DFT results

Hg5S3Se2 (No. 119) was studied in PET-OMat-S (machine-learned potential), where its elastic modulus C44 equals 23.86 GPa, its Hill-averaged Poisson ratio equals 0.342, its aggregate compressional wave velocity V_P equals 3.011 km s⁻¹, its shear sound speed (polycrystalline) equals 1.474 km s⁻¹ and its Debye temperature from elastic constants equals 161.5 K.

ScCu (No. 221) (with the lattice vectors of ScAg) was studied in LDA, where its elastic modulus C44 equals 31.85 GPa, its Hill-averaged Poisson ratio equals 0.257, its aggregate compressional wave velocity V_P equals 4.371 km s⁻¹, its shear sound speed (polycrystalline) equals 2.499 km s⁻¹ and its Debye temperature from elastic constants equals 311.6 K.

Sc2MnFeSi2 (P-4m2) was studied in SevenNet-l3i5 (machine-learned potential), where its elastic modulus C44 equals 28.49 GPa.

Within PET-OMat-S (machine-learned potential), PtNi2CuAl2 (No. 99) is found to have an elastic modulus C44 of 110.7 GPa and a Hill-averaged Poisson ratio of 0.365.

Within GGA-PBEsol, Hg3SSe2 (No. 119) (with the lattice vectors of Cd3SSe2) is found to have an elastic modulus C44 of 19.95 GPa, a Hill-averaged Poisson ratio of 0.401, an aggregate compressional wave velocity V_P of 3.138 km s⁻¹, a shear sound speed (polycrystalline) of 1.276 km s⁻¹ and a Debye temperature from elastic constants of 143.3 K.

Within MACE-MPA-0+D3(BJ) (machine-learned potential), Li8SnO6 (octalithium stannate) (No. 185) is found to have an elastic modulus C44 of 52.41 GPa, a Hill-averaged Poisson ratio of 0.269, an aggregate compressional wave velocity V_P of 6.881 km s⁻¹, a shear sound speed (polycrystalline) of 3.865 km s⁻¹ and a Debye temperature from elastic constants of 595.5 K.

Pb2MgS2Se (No. 164) was studied in PET-OMat-S (machine-learned potential), where its elastic modulus C44 equals 40.64 GPa.

Within PET-OMat-S (machine-learned potential), CeRhCd2In3 (No. 115) is found to have an elastic modulus C44 of 40.48 GPa.

Within SevenNet-l3i5 (machine-learned potential), InGaNAs (No. 160) is found to have an elastic modulus C44 of 21.60 GPa.

Within PET-MAD-S 1.6 (machine-learned potential), Cs2SnGeCl6 (P4/mmm) is found to have an elastic modulus C44 of 8.52 GPa.

CoNiTe2 (No. 166) was studied in PET-OMat-S (machine-learned potential), where its elastic modulus C44 equals 44.58 GPa, its Hill-averaged Poisson ratio equals 0.399, its aggregate compressional wave velocity V_P equals 3.639 km s⁻¹, its shear sound speed (polycrystalline) equals 1.493 km s⁻¹ and its Debye temperature from elastic constants equals 190.3 K.

Ce2TiO6 (P-3m1) was studied in SevenNet-l3i5 (machine-learned potential), where its elastic modulus C44 equals 104.8 GPa, its Hill-averaged Poisson ratio equals 0.332, its aggregate compressional wave velocity V_P equals 6.558 km s⁻¹, its shear sound speed (polycrystalline) equals 3.286 km s⁻¹ and its Debye temperature from elastic constants equals 476.5 K.

IrRh2Al (No. 123) was studied in PET-OMat-S (machine-learned potential), where its elastic modulus C44 equals 140.0 GPa, its Hill-averaged Poisson ratio equals 0.276, its aggregate compressional wave velocity V_P equals 5.549 km s⁻¹, its shear sound speed (polycrystalline) equals 3.085 km s⁻¹ and its Debye temperature from elastic constants equals 424.3 K.

wurtzite mercury telluride (No. 186) (relaxed from Cmc2_1) was studied in Stillinger-Weber (force field), where its elastic modulus C44 equals 13.02 GPa, its E − E_WZ equals 0.00 meV/atom, its Hill-averaged Poisson ratio equals 0.347, its aggregate compressional wave velocity V_P equals 2.759 km s⁻¹, its shear sound speed (polycrystalline) equals 1.336 km s⁻¹ and its Debye temperature from elastic constants equals 138.4 K. When HgTe (F-43m) is measured, the Poisson's ratio is 0.35 (290 K, Hill average from single-crystal stiffnesses) and the longitudinal speed of sound is 2.76 km/s (298 K). When HgTe (zincblende, F-43m) is measured, the Debye temperature is 143 K (T → 0 limit, from elastic constants, ultrasonic pulse superposition).

Ba2ScNbO6 (No. 123) was studied in PET-OMat-S (machine-learned potential), where its elastic modulus C44 equals 84.47 GPa.

Within PET-OMat-S (machine-learned potential), Nb2W2CN (No. 99) is found to have an elastic modulus C44 of 118.6 GPa, a Hill-averaged Poisson ratio of 0.287, an aggregate compressional wave velocity V_P of 6.166 km s⁻¹, a shear sound speed (polycrystalline) of 3.372 km s⁻¹ and a Debye temperature from elastic constants of 475.9 K.

Within PET-MAD-S 1.6 (machine-learned potential), Cs3IBr2 (P-6m2) is found to have an elastic modulus C44 of 7.40 GPa, a Hill-averaged Poisson ratio of 0.316, an aggregate compressional wave velocity V_P of 2.101 km s⁻¹, a shear sound speed (polycrystalline) of 1.089 km s⁻¹ and a Debye temperature from elastic constants of 97.54 K.

Within MACE-MPA-0 (machine-learned potential), Ag2TaNbO6 (No. 146) is found to have an elastic modulus C44 of 29.72 GPa, a Hill-averaged Poisson ratio of 0.357, an aggregate compressional wave velocity V_P of 4.788 km s⁻¹, a shear sound speed (polycrystalline) of 2.261 km s⁻¹ and a Debye temperature from elastic constants of 324.8 K.

MnHg (No. 123) (with the lattice vectors of PdHg) was studied in PET-OMat-S (machine-learned potential), where its elastic modulus C44 equals 47.63 GPa, its Hill-averaged Poisson ratio equals 0.345, its aggregate compressional wave velocity V_P equals 3.053 km s⁻¹, its shear sound speed (polycrystalline) equals 1.484 km s⁻¹ and its Debye temperature from elastic constants equals 189.1 K.

Within MACE-MPA-0 (machine-learned potential), CaLa2HfZn4 (R-3m) is found to have an elastic modulus C44 of 15.05 GPa.

Within SevenNet-l3i5 (machine-learned potential), InRuSn4 (No. 140) is found to have an elastic modulus C44 of 9.97 GPa.

InGaAl2Sb4 (No. 115) was studied in PET-OMat-S (machine-learned potential), where its elastic modulus C44 equals 31.96 GPa, its Hill-averaged Poisson ratio equals 0.264, its Vickers hardness H_V from an empirical formula equals 3.662 GPa, its aggregate compressional wave velocity V_P equals 3.988 km s⁻¹, its shear sound speed (polycrystalline) equals 2.258 km s⁻¹ and its Debye temperature from elastic constants equals 236.3 K.

cubic zirconium nitride was studied in GGA-PBE, where its elastic modulus C44 equals 120.3 GPa, its Hill-averaged Poisson ratio equals 0.248, its aggregate compressional wave velocity V_P equals 7.955 km s⁻¹, its shear sound speed (polycrystalline) equals 4.607 km s⁻¹ and its Debye temperature from elastic constants equals 660.6 K. In the lab, ZrN (Fm-3m) shows a C44 of 138 GPa (rock salt), a Poisson's ratio of 0.22 (sound velocity) and a Debye temperature of 515 K (B1, calorimetric, computed per mole of metal atoms, not per mole of all atoms, low-temperature specific heat).

Within MACE-MPA-0 (machine-learned potential), VSiO4 (I41md) is found to have an elastic modulus C44 of 139.5 GPa, a Hill-averaged Poisson ratio of 0.278, an aggregate compressional wave velocity V_P of 9.840 km s⁻¹, a shear sound speed (polycrystalline) of 5.453 km s⁻¹ and a Debye temperature from elastic constants of 865.2 K.

Within GGA-PBEsol, spinel ZnSc2O4 is found to have an elastic modulus C44 of 90.15 GPa, a Hill-averaged Poisson ratio of 0.297, an aggregate compressional wave velocity V_P of 7.724 km s⁻¹, a shear sound speed (polycrystalline) of 4.152 km s⁻¹ and a Debye temperature from elastic constants of 606.2 K.

In2GaSb3 (No. 119) was studied in PET-OMat-S+D3(BJ) (machine-learned potential), where its elastic modulus C44 equals 28.62 GPa, its Hill-averaged Poisson ratio equals 0.299, its Vickers hardness H_V from an empirical formula equals 3.100 GPa, its aggregate compressional wave velocity V_P equals 3.581 km s⁻¹, its shear sound speed (polycrystalline) equals 1.916 km s⁻¹ and its Debye temperature from elastic constants equals 198.8 K.

KPdS6I (No. 149) was studied in MACE-MPA-0 (machine-learned potential), where its elastic modulus C44 equals 4.09 GPa.

Within MACE-MPA-0 (machine-learned potential), Mo3Fe3Sn2 (No. 166) is found to have an elastic modulus C44 of 27.30 GPa, a Hill-averaged Poisson ratio of 0.427, an aggregate compressional wave velocity V_P of 4.769 km s⁻¹, a shear sound speed (polycrystalline) of 1.697 km s⁻¹ and a Debye temperature from elastic constants of 233.3 K.

Within MACE-MPA-0 (machine-learned potential), AlCu2InO4 (No. 164) is found to have an elastic modulus C44 of 23.81 GPa, a Hill-averaged Poisson ratio of 0.352, an aggregate compressional wave velocity V_P of 5.763 km s⁻¹, a shear sound speed (polycrystalline) of 2.755 km s⁻¹ and a Debye temperature from elastic constants of 399.9 K.

Within rigid-ion Morse (force field), rutile-type silica is found to have an elastic modulus C44 of 129.3 GPa. Experiment gives SiO2 (P42/mnm) a C44 of 252 GPa (stishovite (rutile structure), 298 K).

Within PET-MAD-S 1.6 (machine-learned potential), Mg2BVO6 (R3) is found to have an elastic modulus C44 of 47.68 GPa, a Hill-averaged Poisson ratio of 0.266, an aggregate compressional wave velocity V_P of 8.072 km s⁻¹, a shear sound speed (polycrystalline) of 4.558 km s⁻¹ and a Debye temperature from elastic constants of 712.7 K.

Within WC, L12 TiZn3 (No. 221) is found to have an elastic modulus C44 of 85.08 GPa, a Hill-averaged Poisson ratio of 0.312, an aggregate compressional wave velocity V_P of 5.098 km s⁻¹, a shear sound speed (polycrystalline) of 2.662 km s⁻¹ and a Debye temperature from elastic constants of 365.4 K.